Simulation summary

Calculations on a neutral V_N center (next to 3 Ga and 3 Sc) in GaSc2N3 in P-3m1, no. 164 (24-atom supercell under -0.5% (0001) biaxial strain ({111} of the parent cubic lattice), pure-element chemical potentials) with GGA-PBEsol yield an E_f of 2.68 eV.
Calculations on As2SeS2 in Cm with PBE+D3(BJ) yield an atomic volume of 21.3 Å³/atom.
Calculations on a (100)-oriented surface of B19 IrW (4.4-Å-thick slab) with WC yield a density of states within about 0.2 eV of the Fermi energy of 0.880 states/eV per atom.
With PET-OMat-S (machine-learned potential), we obtain for a Fe_Ir center in Ir2Ce in Fd-3m, no. 227 (1 out of 16) a ΔE_sub of 0.78 eV.
Calculations on a (010)-oriented surface of Pt2SiGe in Pmc2_1, no. 26 (6.1-Å-thick slab) with GGA-PBE yield an average distance from each atom to its closest neighbor of 2.384 Å, a film thickness (nucleus to nucleus) of 4.535 Å and a separation of the closest pair of atoms of 2.330 Å.
With PET-OMat-S (machine-learned potential), we obtain for a W_Zr center in Ti2Zr3Si3 in P6_3/mcm, no. 193 (1 out of 12) a ΔE_sub of 1.26 eV.
Calculations on α-Bi2O3 in P21/c with r²SCAN yield a separation of the closest pair of atoms of 2.134 Å.
Calculations on Lu2S3 in R-3c with PBEsol+D3 yield a calculated band gap Eg of 2.15 eV. Measurements on it find a band gap of 3.44 eV (295 K, optical absorption edge).
Calculations on a sheet of WSSe in P-3m1 (4 layers) with GGA-PBE yield a calculated smallest valence-to-conduction band gap at the same k-point of 1.734 eV. In the lab, WSSe (alloy, P63/mmc) shows an optical gap of 1.77 eV (1 layer, micro-photoluminescence peak).
With GGA-PBEsol, we obtain for a neutral Sc vacancy in ScInN2 in Pmn21 (32-atom cell) a net spin magnetic moment per cell of 3 μB and a maximum spin magnetic moment on a single atom of 0.604 μB.
With HSE06@PBE, we obtain for a Na_Li center (next to 5 Li and 4 N) in Nb2Li16N8O in R-3, no. 148 (1 out of 16) a calculated widest DOS gap near the Fermi level EF of 4.379 eV and a calculated ε(lowest unoccupied) − ε(highest occupied) of 4.379 eV.
Calculations on a neutral Mg_I center in CdI2-type MgI2 (27-atom cell, I-rich growth conditions) with r²SCAN (remark: doubtful: it includes the strain energy of another functional's geometry) yield an E_f of 8.65 eV.
Calculations on a Si_P center in a sheet of P (1 out of 32) with GGA-PBEsol yield an ionisation energy of 5.61 eV.
Calculations on 3C-AlN with MS2 yield an atomic volume of 10.4 Å³/atom. Experiment gives AlN (P63mc) a volume of 10.43 Å³/atom (diffraction).
Calculations on MoW2ReTe8 in Pm, no. 6 with r2SCAN+rVV10 yield a density of states within about 0.4 eV of the Fermi energy of 0.352 states/eV per atom.
With GGA-PBE, we obtain for Mg4RbKAs2S2 in C222, no. 21 (remark: doubtful) a directionally averaged hole effective mass (harmonic mean) of 1.609 m_0.
With GGA-PBEsol, we obtain for a neutral V_O center (site 2 of 4) in Ga2MgO4 in R3m, no. 160 (28-atom host supercell, chemical potentials taken from the elemental phases) an E_f of 5.37 eV.
With r2SCAN+rVV10, we obtain for a 2D sheet of PtS2 in P-3m1, no. 164 (2L) an ionisation energy of 6.06 eV.
With GGA-PBE, we obtain for a (11-20)-oriented surface of In2CO in R3m, no. 160 (3.7-Å-thick slab) an ionisation energy of 5.03 eV.
Calculations on FeB-type MnB in Pnma, no. 62 with LDA yield a density of states within about 0.2 eV of the Fermi energy of 0.441 states/eV per atom, a spin polarization near the Fermi level of 25.96 % and a maximum spin magnetic moment on a single atom of 1.976 μB.
Calculations on a neutral C_i center in Sr2Na2CS in P-6, no. 174 (36-atom host supercell, chemical potentials taken from the elemental phases) with GGA-PBE (remark: doubtful: it includes the strain energy of another functional's geometry) yield an E_f of -0.68 eV.
With GGA-PBEsol, we obtain for a neutral Al_Pt center in Al4PtCo2Ru in Cmmm, no. 65 (-1.5% biaxial strain in the (001) plane ({100} in the parent tetragonal cell), 32-atom supercell) an average outward displacement of the defect's nearest neighbors of 0.011 Å and a greatest distance moved by any host atom of 0.130 Å.
Calculations on the (010) surface of Zr2Ti2NbN5 in Immm (4.4 Å film) with r²SCAN (remark: doubtful: it includes the strain energy of another functional's geometry) yield a specific surface energy of 1.39 J/m^2.
Calculations on a (110)-oriented surface of SnHfS4 in Imma, no. 74 (5.2-Å-thick slab) with PBE0@PBE yield a calculated band gap Eg of 2.96 eV.